{"compound": "AlCs₂GaS₄", "space_group": "C2", "system": "(001) in-plane biaxial strain of -1.2%", "method": "HSE06@PBE", "theoretical lowest direct band-gap energy E_dir [eV]": 4.368}
{"compound": "willemite-II Si3N4", "space_group": "I-43d", "system": "-1.5% biaxial strain in the (001) plane, other dimensions held", "method": "PW91", "theoretical lowest direct band-gap energy E_dir [eV]": 4.323, "observed": "unstrained Si3N4 (Fd-3m): band gap = 5.05 eV"}
{"compound": "In2GaAlAs4", "space_group": "Pmm2", "system": "+2.4% shear strain between [100] and [001]", "method": "PBEsol", "remark": "doubtful: the gap is so narrow that the bands may be crossed or inverted", "theoretical lowest direct band-gap energy E_dir [eV]": 0.095}
{"compound": "AlYO3", "space_group": "P3m1", "system": "+2% biaxial strain in the (0001) plane, other dimensions held", "method": "GW (G0W0@PBE)", "theoretical lowest direct band-gap energy E_dir [eV]": 4.252}
{"compound": "Mg3Zn2CdS3Se3", "space_group": "P31m", "method": "HSE06@PBE", "theoretical lowest direct band-gap energy E_dir [eV]": 2.764}
{"compound": "O₆Si₂Sn", "space_group": "C2", "system": "(010) in-plane biaxial strain of -2.4%", "method": "mBJ", "theoretical lowest direct band-gap energy E_dir [eV]": 5.543}
{"compound": "NNbO", "space_group": "I4₁md", "system": "under an applied pressure of 8 GPa", "method": "GLLB-SC", "theoretical lowest direct band-gap energy E_dir [eV]": 2.988, "observed": "NNbO (P21/c): optical gap = 2.1 eV (at an unstated temperature, on a film)"}
{"compound": "Ga₃InS₃Se", "space_group": "P3m1", "method": "HSE06@PBE", "theoretical lowest direct band-gap energy E_dir [eV]": 1.903}
{"compound": "MgO₂Zn", "space_group": "P4/mmm", "system": "+2% [100] uniaxial strain, lateral dimensions fixed", "method": "HSE06", "theoretical lowest direct band-gap energy E_dir [eV]": 4.699, "observed": "MgO2Zn (alloy, P63mc): band gap = 4.5 eV (film)"}
{"compound": "perite (BiClO₂Pb)", "method": "r2SCAN", "theoretical lowest direct band-gap energy E_dir [eV]": 2.421, "observed": "optical gap = 2.45 eV (at an unstated temperature, by diffuse reflectance, on a powder)"}
{"compound": "HZO", "space_group": "P4̄m2", "system": "+3% [110] uniaxial strain, lateral dimensions fixed", "method": "GW (G0W0@PBE)", "theoretical lowest direct band-gap energy E_dir [eV]": 5.655}
{"compound": "YNbO4", "space_group": "P21", "method": "HSE06", "theoretical lowest direct band-gap energy E_dir [eV]": 4.384, "observed": "YNbO4 (C2/c): band gap = 4.1 eV"}